Simulation summary

[r²SCAN] pyrochlore ytterbium titanate: bulk modulus = 203 GPa; vs measured: bulk modulus = 219 GPa (high-pressure X-ray diffraction)
[r²SCAN] MnNiCuIn [No. 216]: bulk modulus = 128 GPa